DFT results

Within r2SCAN, tetragonal Hf2GaSb3 (space group P-4m2, tetragonal) is found to have an a of 3.906 Å and a c of 8.675 Å. In experiments on it, a = 3.898, c = 8.627 Å (X-ray powder diffraction).

Within rev-vdW-DF2, a Sb atom occupying a Se lattice site in trigonal MoSeTe (space group P-3m1, trigonal) (substitution level 1/8) is found to have an a of 3.438 Å, a c of 13.45 Å, a ⟨d⟩ from the doped site to its 3 NNs of 2.736 Å and a relative change in volume per atom of 0.354 %.

Within rev-vdW-DF2, P substituting for Se in Mo2SeTe3 (space group P3m1) (1 in 4) is found to have an a of 3.481 Å, a c of 13.57 Å, a ⟨d⟩ from the doped site to its 3 NNs of 2.426 Å and a relative change in volume per atom of -1.297 %.

Within PBEsol, orthorhombic Ga4PSb3 (space group Amm2, orthorhombic) is found to have an a of 4.207 Å, a length of lattice vector b of 8.422 Å and a c of 11.89 Å.

Within LDA, monoclinic tungsten monoboride (WB) (space group C2/c, monoclinic) is found to have an a of 4.385 Å, a length of lattice vector b of 4.385 Å and a c of 8.670 Å.

A sheet of GeS was studied in r2SCAN, where its a equals 3.534 Å, its length of lattice vector b equals 4.696 Å and its vertical height h between the lowest and highest atoms equals 2.600 Å.

A P atom occupying a C lattice site (next to 2 Mn and 4 Nb) in orthorhombic NbMnC (space group Pnc2, orthorhombic) (substitution level 1/8) was studied in PBEsol, where its a equals 5.208 Å, its length of lattice vector b equals 4.631 Å, its c equals 6.045 Å, its ⟨d⟩ from the doped site to its 6 NNs equals 2.302 Å and its relative change in volume per atom equals 4.679 %.

Within PBE, a Zr atom occupying a Sc lattice site (site 1 of 2) in rhombohedral Sc4InN5 (space group R-3m, rhombohedral) (doped with 6.25% zirconium) is found to have an a of 3.231 Å, a c of 39.36 Å, a ⟨d⟩ from the doped site to its 6 NNs of 2.242 Å and a relative change in volume per atom of 0.234 %.

orthorhombic Ge2Si5 (space group Imm2, orthorhombic) was studied in PBEsol, where its a equals 3.889 Å, its length of lattice vector b equals 3.891 Å and its c equals 38.37 Å.

A P atom occupying a Si lattice site (site 5 of 8) in monoclinic GeSi2 (space group Cm, monoclinic) (doped with 12.5% phosphorus) was studied in PBE, where its a equals 20.14 Å, its length of lattice vector b equals 3.936 Å, its c equals 6.805 Å, its ⟨d⟩ from the doped site to its 4 NNs equals 2.375 Å and its relative change in volume per atom equals -1.394 %.

Within PBE, ZnSiSe3 (space group R3c) is found to have an a of 6.460 Å, a c of 17.37 Å, a ρ of 5.242 g/cm^3, an average nearest-neighbor distance of 2.453 Å and a min. internuclear distance of 2.421 Å.

Within rVV10, a Si atom occupying a Sb lattice site in trigonal Ge2SbGaTe4Se (space group P3m1, trigonal) (substitution level 1/4) is found to have an a of 4.196 Å, a c of 16.85 Å, a ⟨d⟩ from the doped site to its 6 NNs of 3.020 Å and a relative change in volume per atom of -1.119 %.

TiCrC2 (space group R-3m) was studied in r2SCAN, where its a equals 2.949 Å and its c equals 14.53 Å.

Bi substituting for Te in Mn3Se2Te (space group P-3m1) (1 in 6) was studied in PBEsol, where its a equals 3.803 Å, its c equals 9.462 Å, its ⟨d⟩ from the doped site to its 6 NNs equals 2.866 Å and its relative change in volume per atom equals -0.258 %.

Ga substituting for Sn in Sn3SiGe4 (space group P-43m) (1 in 12) was studied in PBE, where its a equals 6.027 Å, its ⟨d⟩ from the doped site to its 4 NNs equals 2.505 Å and its relative change in volume per atom equals -1.434 %.

Within PBEsol, hexagonal Be3Ga (space group P-6m2, hexagonal) (remark: doubtful) is found to have an a of 2.451 Å.

monoclinic Sn2Si3Ge5 (space group Cm, monoclinic) was studied in r2SCAN, where its a equals 7.074 Å, its length of lattice vector b equals 20.35 Å and its c equals 4.072 Å.

Within r2SCAN, PbSnSTe (space group Pmmn) is found to have an a of 4.343 Å, a length of lattice vector b of 6.223 Å, a c of 8.730 Å, a ρ of 6.834 g/cm^3, an average nearest-neighbor distance of 2.978 Å and a min. internuclear distance of 2.858 Å.

Within r2SCAN, monoclinic TaPO5 (space group C2/c, monoclinic) is found to have an a of 7.450 Å, a length of lattice vector b of 7.378 Å, a c of 7.422 Å, a ρ of 5.465 g/cm^3, an average nearest-neighbor distance of 1.641 Å and an angle between the a and c axes of the conventional cell of 119.6 °.

An Ag atom occupying a Pb lattice site (next to 2 S and 4 Se) in tetragonal Pb2SSe (space group P4mm, tetragonal) (substitution level 1/16) was studied in PBEsol, where its a equals 4.209 Å, its c equals 5.979 Å, its ⟨d⟩ from the doped site to its 6 NNs equals 2.910 Å and its relative change in volume per atom equals -2.339 %.

Within r2SCAN+D3(BJ), a Cl atom occupying a Se lattice site (site 6 of 6) in trigonal SnPt3S2Se6 (space group P3m1, trigonal) (doped with 4.17% chlorine) is found to have an a of 3.703 Å, a c of 21.92 Å, a ⟨d⟩ from the doped site to its 3 NNs of 2.560 Å and a relative change in volume per atom of 0.391 %.

A Bi atom occupying a Si lattice site in hexagonal WSiC2 (space group P6_3mc, hexagonal) (doped with 25% bismuth) was studied in LDA, where its a equals 3.121 Å, its c equals 11.77 Å, its ⟨d⟩ from the doped site to its 4 NNs equals 2.455 Å and its relative change in volume per atom equals 9.657 %.

An Ag atom occupying a Li lattice site in cubic Li3NbS4 (space group P-43m, cubic) (substitution level 1/12) was studied in r2SCAN, where its a equals 6.059 Å and its ⟨d⟩ from the doped site to its 4 NNs equals 2.581 Å.

orthorhombic MgZn2O3 (space group Cmc2_1, orthorhombic) was studied in PBE, where its a equals 3.296 Å, its length of lattice vector b equals 17.03 Å and its c equals 5.250 Å.

Within PBE, Cd substituting for In (site 1 of 6) in In6PAs3Sb2 (space group P3m1) (1 in 18) is found to have an a of 4.418 Å, a c of 21.92 Å, a ⟨d⟩ from the doped site to its 4 NNs of 2.724 Å and a relative change in volume per atom of -0.432 %.

Within PBEsol, Ga3PAsSb (space group P3m1) is found to have an a of 4.057 Å and a c of 9.966 Å.

Within PBEsol, N substituting for O in Cu2O (space group Pn-3m) (1 in 8) is found to have an a of 4.216 Å, a ⟨d⟩ from the doped site to its 4 NNs of 1.789 Å and a relative change in volume per atom of -0.542 %.

Pb4SnSe4Te (space group R3m) was studied in PBEsol, where its a equals 4.341 Å and its c equals 53.17 Å.

2H-moly disulfide was studied in PBE+D3(BJ), where its a equals 3.149 Å and its c equals 12.08 Å. Measurements on MoS2 (P63/mmc) find a = 3.16, c = 12.295 Å (hexagonal MoS2 type).

Within PBE, TaCu (space group R-3m) is found to have an a of 2.804 Å, a c of 13.88 Å, a ρ of 12.89 g/cm^3, an average nearest-neighbor distance of 2.804 Å and a min. internuclear distance of 2.804 Å.

hexagonal Ag3In (space group P-6m2, hexagonal) was studied in PBE, where its a equals 3.080 Å and its c equals 9.487 Å.

Within PBEsol, an atomically thin sheet of BiSbTe3 is found to have an a of 4.287 Å, a length of lattice vector b of 7.439 Å, an average nearest-neighbor distance of 3.035 Å, a vertical height h between the lowest and highest atoms of 7.421 Å and a Bi–neighbour distance averaged over the 6 closest atoms of 3.129 Å.